Simulation summary

formula  space group  system  functional  remark  result  experiment
Na2NbNO6  R32, rhombohedral  -  PBEsol  -  volume 14 Å³/atom  -
HfTiNbN3  P3m1, trigonal  -0.8% biaxial strain in the (0001) plane  optB88-vdW  -  volume 11 Å³/atom  -
NbW2ReS8  Pmm2, orthorhombic  -  GFN1-xTB (tight binding)  doubtful: it relaxed to a cell whose proportions differ from the given one's by over 8%  lowest optical phonon at the zone centre (negative if imaginary) 10.90 cm⁻¹  -
ordered Si0.5Ge0.5  P3m1, trigonal  +1% uniaxial strain along [0001]  GFN1-xTB (tight binding)  without LO-TO splitting  highest zone-center phonon 431 cm-1  Si0.5Ge0.5 (diamond-type random alloy, Fd-3m): highest zone-centre phonon = 490 cm⁻¹ (film, 300 K, Raman scattering)
MgHgZnS3  P3m1, trigonal  -  HSE03  -  calculated smallest direct gap 1.225 eV  -
CdO  Fm-3m  at 12 GPa  PBE  -  volume 13 Å³/atom  CdO (Fm-3m) at ambient pressure: volume = 12.94 Å³/atom (diffraction)
Pb3STe2  I4/mmm, tetragonal  -  PET-MAD-S 1.6 (machine-learned potential)  without LO-TO splitting  highest zone-center phonon 165 cm-1  -
ordered W0.5Mo0.5SSe  P-6m2, hexagonal  -  GFN1-xTB (tight binding)  doubtful: it relaxed to a cell whose proportions differ from the given one's by over 8%  bulk modulus 55 GPa  -
YbS  Fm-3m  on the lattice of YbSe  PET-OMat-S (machine-learned potential)  without LO-TO splitting  highest zone-center phonon 199 cm-1  unstrained YbS (Fm-3m): zone-centre TO phonon = 203 cm⁻¹ (77 K, IR)
ScCu2InO4  C2/m, monoclinic  +1% biaxial strain in the (010) plane  PBEsol  -  energy relative to the unstrained cell 2.228 meV/atom; mean in-plane stress, positive in tension 2.894 GPa  -
CoFe  R-3m, rhombohedral  started as CuPt type  PBEsol  doubtful: it includes the strain energy of another functional's geometry  energy relative to the R-3m structure -8.31 meV/atom  -
ScAlCO  R3m, rhombohedral  at 20 GPa  r2SCAN  -  volume 12 Å³/atom  ScAlCO (R-3m) at ambient pressure: volume = 11.55 Å³/atom (293 K, diffraction)
K2RhF6  P-3m1, trigonal  -  r2SCAN  -  lowest optical phonon at the zone centre (negative if imaginary) 57.60 cm⁻¹  -
Sr2MnCoO6  P4/mmm, tetragonal  -3% uniaxial strain along [110], other dimensions held  SevenNet-l3i5 (machine-learned potential)  -  energy relative to the unstrained cell 4.714 meV/atom; uniaxial stress, positive in tension -5.283 GPa  -
ordered Ge1.5Si1.5N4  P-6, hexagonal  -  PBE  -  calculated band gap 3.0 eV  -
IrRhNiAl3  P3m1, trigonal  -  MACE-MPA-0 (machine-learned potential)  -  volume 13 Å³/atom  -